Computed values

| crystal | symmetry | theory | volume per atom [A^3/atom] | lab value |
|---|---|---|---|---|
| orthorhombic FeZr<sub>6</sub>Br<sub>14</sub> | #64 | r2SCAN+rVV10 | 29 | - |
| trigonal CsAgSeBr<sub>6</sub> | #149 | r2SCAN+rVV10 | 38 | - |
| USc₃K₄Te₈ | No. 166 | r2SCAN+rVV10 | 33 | - |
| monoclinic Sr<sub>5</sub>As<sub>2</sub> | #15 | r2SCAN+rVV10 | 37 | - |
| orthorhombic NpI<sub>3</sub>Cl | #63 | r2SCAN+rVV10 | 41 | - |
| monoclinic C<sub>11</sub>H<sub>16</sub>Cl<sub>4</sub> | #4 | r2SCAN+rVV10 | 10 | - |
| orthorhombic Ba<sub>3</sub>O<sub>2</sub>(AsO<sub>4</sub>) | #36 | DFT-r2SCAN | 20 | - |
| HfZr3Zn2 | P4/mmm | DFT-r2SCAN | 20 | - |
| NaTlZnCl4 | P21/m | r2SCAN+rVV10 | 26 | - |
| tetragonal CaPd<sub>6</sub>Sb | #123 | DFT-r2SCAN | 17 | - |
| tetragonal ZrPd<sub>9</sub>Ga<sub>2</sub> | #123 | DFT-r2SCAN | 15 | - |
| orthorhombic Cs<sub>2</sub>Cu<sub>2</sub>HfSe<sub>4</sub> | #21 | r2SCAN+rVV10 | 28 | - |
| C36 TaCo<sub>2</sub> | - | DFT-r2SCAN | 13 | TaCo2 (Fd-3m): volume = 12.59 Å³/atom (diffraction) |
| monoclinic ZrMoSb<sub>4</sub> | #8 | DFT-r2SCAN | 23 | - |
| triclinic C<sub>12</sub>H<sub>14</sub>N<sub>2</sub>O<sub>2</sub>S<sub>2</sub> | #2 | r2SCAN+rVV10 | 10 | volume = 10.42 Å³/atom (120 K, diffraction) |
| tetragonal Y<sub>2</sub>Pd<sub>9</sub>Sb | #123 | DFT-r2SCAN | 17 | - |
| Rh5Ir4Cu | P4/mmm | DFT-r2SCAN | 14 | - |
| cubic K<sub>2</sub>YNpO<sub>6</sub> | #225 | DFT-r2SCAN | 15 | - |
| orthorhombic Ba<sub>2</sub>Ca | #62 | DFT-r2SCAN | 57 | - |
| RhNaFr₂F₆ | No. 225 | DFT-r2SCAN | 17 | - |
| Au5Zn3In | P63/mcm | DFT-r2SCAN | 17 | - |
| hexagonal Tb<sub>3</sub>FeAlS<sub>7</sub> | #173 | DFT-r2SCAN | 21 | - |
| cubic CrRh<sub>3</sub>Se<sub>4</sub> | #215 | DFT-r2SCAN | 22 | - |
| monoclinic BaZrS<sub>3</sub> (barium zirconium sulfide) | #9 | r2SCAN+rVV10 | 26 | - |
| tetragonal Cs<sub>2</sub>CdF<sub>5</sub> | #123 | DFT-r2SCAN | 23 | - |
| RbSi | P-43n | DFT-r2SCAN | 35 | volume = 34.66 Å³/atom (293 K, diffraction) |
| monoclinic Sr<sub>2</sub>HfZrP<sub>4</sub> | #10 | DFT-r2SCAN | 23 | - |
| OsAg₃I₂F₆ | No. 12 | DFT-r2SCAN | 21 | - |
| Sr2Ge3O8 | C2/m | DFT-r2SCAN | 13 | - |
| tetragonal Ir<sub>4</sub>InSn<sub>6</sub> | #121 | DFT-r2SCAN | 21 | - |
| rhombohedral Nb<sub>3</sub>Mo(PO<sub>4</sub>)<sub>6</sub> | #146 | r2SCAN+U | 14 | - |
| monoclinic Ag<sub>2</sub>Cr<sub>2</sub>SbS<sub>6</sub> | #12 | DFT-r2SCAN | 23 | - |